First-principles data

GW (G0W0@PBE) gives SnSi3 (R3m) (+3% biaxial strain in the (0001) plane) (remark: doubtful: the step to a band edge, which was taken from another method's bands, may not hold here) a computed band gap of 0.4 eV.
GLLB-SC gives ordered Ga0.25Al0.75P0.75As0.25 (Cm, no. 8) ((001) in-plane biaxial strain of +2%) a computed band gap of 2.3 eV.
GW (G0W0@PBEsol) gives MgZn2S2Se (P3m1, no. 156) (biaxially strained by +3% in the (0001) plane, cell otherwise fixed) a computed band gap of 2.3 eV.
HSE06@PBE gives GeSiO4 (P2) a computed band gap of 6.4 eV.
DFT (r2SCAN) gives Tl2LiScF6 (Fm-3m, no. 225) (pressurized to 6 GPa) a computed band gap of 4.6 eV.
When unstrained ZnS (2H, P63mc) is measured, the band gap is 3.91 eV (2 K, gap at Gamma). GW (G0W0@PBE) predicts that 2H-zinc monosulfide ((11-20) in-plane biaxial strain of -3.6%) has a computed band gap of 3.3 eV.
Experiment gives AlAs (F-43m) a band gap of 2.16 eV (approximate). vdW-DF-cx predicts that WZ aluminium arsenide has a computed band gap of 1.7 eV.
DFT (PBEsol) predicts that defect chalcopyrite zinc gallium sulfide (I-4, no. 82) (-0.5% uniaxial deformation along [100]) has a computed band gap of 2.4 eV.
PW91 gives CaGaAl2As (P3m1, no. 156) a computed band gap of 0.0 eV.
As measured, unstrained Ba2ScTaO6 (Fm-3m) has a band gap of 4.66 eV (powder, diffuse reflectance). DFT (PBEsol) predicts that Ba2ScTaO6 (Pmm2) (-1.5% uniaxial strain along [100]) has a computed band gap of 1.3 eV.
r2SCAN+rVV10 gives SrMnF4 (I4/mcm, no. 140) a computed band gap of 2.8 eV.
TPSS gives LaYSc2O6 (Cm) (+2.25% uniaxial strain along [100]) a computed band gap of 3.5 eV.